orthorhombic HgZnS2 (space group Pna21) by Stillinger-Weber (force field) => cell volume per atom 22.3 Å³ per atom
rhombohedral Ga4AlP3Sb2 (space group R3m) by r2SCAN meta-GGA => formation enthalpy -0.37 eV/atom
monoclinic Hf2TiS3Se2Te (space group Cm) by rVV10 => cell volume per atom 24.4 Å³ per atom
orthorhombic SrCaCdAsSb (space group Cmc21) by M11 => calculated E_g^dir 5.385 eV
tetragonal CaCu2In (space group P4/mmm) by DFT (PBEsol) => calculated bandgap 0.00 eV
tetragonal MgIn2GeN4 (space group I-42m), on the lattice of MgIn2SnN4 by HSE06 hybrid DFT => calculated bandgap 1.52 eV
rhombohedral InGaS2 (space group R3m) by HSE06+D3(BJ) => calculated bandgap 1.98 eV
tetragonal zircon BVO (space group I41/amd) by PET-OMAD-S (machine-learned potential) => cell volume per atom 14.2 Å³ per atom; vs measured: volume = 14.63 Å³/atom (diffraction)